Computed values

Compound & Symmetry & System & experiment & Theory & Remark & Result \\
\hline
TiPt$_{2}$NiSi$_{4}$ & Pm, No. 6 & +2% axial strain along [010] at fixed cross-section & - & GGA-PBE & - & DOS within ~0.2 eV of E$_{F}$ 0.572 states/eV per atom; strain energy E$_{s}$ 3.216 meV/atom; uniaxial stress (tension positive) 3.515 GPa \\
InGa3Al2As6 & P3m1 & +1% biaxial strain in the (11-20) plane & - & GGA-PBEsol & - & cell volume per atom 24 Å^3/atom \\
MnP-type WP & - & - & a = 5.717, b = 3.238, c = 6.219 Å (diffraction, on the paper's own axes), density = 12.06 g/cm³ (MnP type, direct density measurement) & GGA-PBEsol & - & length of lattice vector a 5.695 Å; unit cell dimension b 3.229 Å; c-axis lattice parameter 6.225 Å; ρ 12.46 g/cc; average nearest-neighbor distance 2.457 Å \\
LaInO$_{3}$ & R-3c, No. 167 & -1% [0001] uniaxial strain & - & MACE-MPA-0 (machine-learned potential) & - & strain energy E$_{s}$ 0.677 meV/atom; uniaxial stress (tension positive) -1.508 GPa \\
PbSi$_{5}$Ge$_{4}$C$_{2}$ & Cm, No. 8 & +1.5% equibiaxial strain in (001) & - & GGA-PBEsol & - & DOS within ~0.4 eV of E$_{F}$ 0.136 states/eV per atom; strain energy E$_{s}$ 4.838 meV/atom; average in-plane stress (tensile positive) 2.780 GPa \\
TaVS5 & I4mm & - & - & GGA-PBEsol & - & length of lattice vector a 6.248 Å; c-axis lattice parameter 11.07 Å; ρ 3.013 g/cc; average nearest-neighbor distance 2.210 Å; shortest V nearest-neighbour distance 2.160 Å; largest V–ligand distance in the first coordination shell 2.225 Å \\
In$_{2}$NCl & R3m, No. 160 & - & - & r2SCAN+D3(BJ) & doubtful: it includes the strain energy of another functional's geometry & heat of formation -0.3 eV/atom \\
BaSrTi$_{2}$O$_{6}$ & Amm2, No. 38 & P = 4 GPa & - & GGA-PBEsol & - & cell volume per atom 12 Å^3/atom \\
Na$_{2}$CdSnSe$_{4}$ & C2/m, No. 12 & - & - & GGA-PBEsol & - & shortest Se nearest-neighbour distance 2.673 Å; largest Se–ligand distance in the first coordination shell 3.056 Å \\
SrSnMoO6 & P312 & on the lattice of CaSnMoO6 & - & HSE06@PBE & - & theoretical band gap 3.8 eV \\
NaAuSe & P4/nmm & - & - & r2SCAN+rVV10 & doubtful & elastic modulus C$_{11}$ 44.69 GPa; elastic modulus C$_{12}$ 65.87 GPa; elastic modulus C$_{13}$ 35.16 GPa; elastic modulus C$_{33}$ 72.30 GPa; elastic modulus C$_{44}$ 12.31 GPa \\
Fe$_{2}$CoNi$_{2}$ & I4mm, No. 107 & -3.6% [001] uniaxial strain & - & GGA-PBEsol & - & length of lattice vector a 2.462 Å; c-axis lattice parameter 17.44 Å; ρ 9.050 g/cc; average nearest-neighbor distance 2.434 Å; shortest Co nearest-neighbour distance 2.407 Å; largest Co–ligand distance in the first coordination shell 2.485 Å \\
Ni$_{2}$GeTi & Pmmn, No. 59 & - & - & GGA-PBE & - & heat of formation -0.5 eV/atom \\
L11 PtPd & - & - & - & EAM (force field) & - & cell volume per atom 15 Å^3/atom \\
CsKHfF6 & P3m1 & - & - & HSE06@PBE & - & theoretical direct gap E$_{g}$,dir 9.550 eV \\
Ba$_{2}$AgSb & Fm-3m, No. 225 & +1% equibiaxial strain in (110) & - & GGA-PBE & - & cell volume per atom 37 Å^3/atom \\
AlPb & C2/m, No. 12 & - & - & GGA-PBEsol & - & theoretical band gap 0.0 eV \\
LiAgCl$_{2}$ & R-3m, No. 166 & - & - & r2SCAN+D3(BJ) & - & orientationally averaged effective hole mass (harmonic average) 1.012 mₑ \\
PbTeO3 & P21/m & - & - & HSE06@PBE & - & theoretical band gap 3.4 eV \\
AgInSeS & I2$_{1}$2$_{1}$2$_{1}$, No. 24 & +2% equibiaxial strain in (010) & - & GGA-PBE & - & cell volume per atom 27 Å^3/atom \\
SnSi$_{5}$C$_{4}$Ge$_{2}$ & P3m1, No. 156 & -1.5% equibiaxial strain in (10-10) & - & TPSS & - & theoretical band gap 0.0 eV \\
CaH$_{2}$GeO$_{4}$ & I-42d, No. 122 & P = 3 GPa & - & CHGNet 0.3.0 (machine-learned potential) & - & cell volume per atom 10 Å^3/atom \\
YTlOSe & Pmm2, No. 25 & - & - & GGA-PBE & - & theoretical direct gap E$_{g}$,dir 1.375 eV \\
BaSrMn2O6 & P63/mmc & +1% biaxial strain in the (0001) plane & - & CHGNet 0.3.0 (machine-learned potential) & not the ground state & cell volume per atom 13 Å^3/atom \\
CdZn$_{4}$S$_{5}$ & R3m, No. 160 & - & - & GGA-PBEsol & - & orientationally averaged effective hole mass (harmonic average) 0.508 mₑ \\
Mg$_{2}$Zn$_{3}$S$_{5}$ & R3m, No. 160 & - & - & HSE & - & theoretical band gap 3.5 eV \\
MoCo$_{2}$B$_{4}$ & Immm, No. 71 & -1% [001] uniaxial strain & - & GGA-PBE & - & largest B–ligand distance in the first coordination shell 2.055 Å; mean transverse normal strain 0.249 % \\
Mg$_{2}$LaNbO$_{6}$ & C2/m, No. 12 & - & - & GGA-PBE & - & cell volume per atom 14 Å^3/atom \\
Ge$_{4}$SSe$_{3}$ & Pm, No. 6 & -1% [010] uniaxial strain & - & GGA-PBE & doubtful & orientationally averaged effective hole mass (harmonic average) 0.499 mₑ \\
Na$_{3}$V$_{6}$N$_{11}$ & P4bm, No. 100 & P = 10 GPa & - & GGA-PBEsol & - & volumetric change -17.16 % \\
LiOsO$_{3}$ & R-3c, No. 167 & -0.75% equibiaxial strain in (0001) & - & GGA-PBE & - & (0001) out-of-plane strain 0.898 % \\
Cr3Fe3Sn2 & P-6m2 & +1% uniaxial strain along [0001] & - & vdW-DF-cx & - & net magnetization 0.9 Bohr magnetons per atom \\